Zr4Ti2TaBi (Amm2) by vdW-DF (remark: doubtful: it includes the strain energy of another functional's geometry) => formation energy 0.05 eV per atom
MoCr4Al (F-43m) by WC => density of states within about 0.2 eV of the Fermi level 0.620 states/eV per atom
C10O10Tc2 (C2/c) by TASK => calculated band gap 3.42 eV
Ag8Pb (I4/mmm) by PBEsol => volume 17.7 Å³ per atom
ZrGeSiN4 (Imma), ε_biax = +1% in the (001) plane by MACE-MPA-0 (machine-learned potential) => energy relative to the unstrained cell 2.063 meV/atom, mean in-plane stress, positive in tension 2.990 GPa
Mo3Co2NiSi3 (P3m1) by PBEsol => density of states within about 0.2 eV of the Fermi level 0.607 states/eV per atom, shear modulus (Hill average) 32.41 GPa, Young's modulus (Hill average) 92.38 GPa, elastic constant C11 249.1 GPa, elastic constant C12 197.5 GPa, elastic constant C13 163.9 GPa
C26H16Se2 (P2/c) by r2SCAN+D3(BJ) => density 1.726 g/cm³, mean distance to the nearest neighbour 1.190 Å, lattice constant a 18.86 Å, lattice constant b 6.233 Å, lattice constant c 8.149 Å, β of the conventional cell 102.4 °
V2SSe3 (Pmn21) by r2SCAN+rVV10 => net magnetic moment 0.36 μB per atom
orthorhombic inverse perovskite Ca3SiO (Pnma) by HSE06 => calculated smallest direct gap 0.651 eV [measured: band gap 0.87 eV (powder, diffuse reflectance)]
2H-TaS2 by optB88-vdW => density of states within about 0.4 eV of the Fermi level 0.631 states/eV per atom, energy relative to the Fmm2 structure -2.54 meV/atom
Nb5Mn4Ru (P4/mmm), ε_biax = +3% in the (001) plane by r2SCAN => mean in-plane stress, positive in tension 12.87 GPa
Hf2FeSi (Cmcm) by TM (remark: doubtful: it includes the strain energy of another functional's geometry) => formation energy -0.65 eV per atom
AuCuSe (Cmcm) by SOGGA11 => formation energy 0.00 eV per atom
D019 V3Sn, ε_biax = -0.5% in the (0001) plane by MS2 => calculated band gap 0.00 eV [measured: unstrained V3Sn (A15, Pm-3n): band gap 0 eV (a metal, no gap)]
MnCu5 (Cmmm) by PBEsol => bulk modulus 156 GPa
LaFeCo (Imma) by r2SCAN (remark: doubtful) => lattice constant a 5.081 Å, lattice constant c 7.276 Å
InGa3Al4N2P6 (Cm), +3.6% [100]/[010] shear strain by r2SCAN => energy relative to the unstrained cell 3.012 meV/atom, shear stress 1.425 GPa
CrN (I4/mmm), ε_biax = +2% in the (110) plane by r2SCAN => volume 9.3 Å³ per atom [measured: unstrained CrN (Fm-3m): volume 8.92 Å³/atom (diffraction)]
SbAlBP3 (Imm2) by r2SCAN => volume 20.4 Å³ per atom
Nb4ZrC4 (I4/m) by N12 => volume 12.3 Å³ per atom
BaAuSn3 (I4mm), ε_biax = -3% in the (001) plane, all other strains zero by PBEsol => density of states within about 0.2 eV of the Fermi level 0.211 states/eV per atom, energy relative to the unstrained cell 22.27 meV/atom, mean in-plane stress, positive in tension -4.582 GPa
Ir2HgGa (Fm-3m) by PBEsol (remark: doubtful) => density of states within about 0.4 eV of the Fermi level 0.433 states/eV per atom
SnPt2O6 (C2/m), +3% [001]/[010] shear strain by LDA => calculated band gap 1.46 eV
Cs2RhI5 (P4/mmm) by SevenNet-0 (machine-learned potential) (remark: without LO-TO splitting) => highest zone-center phonon frequency 151 cm⁻¹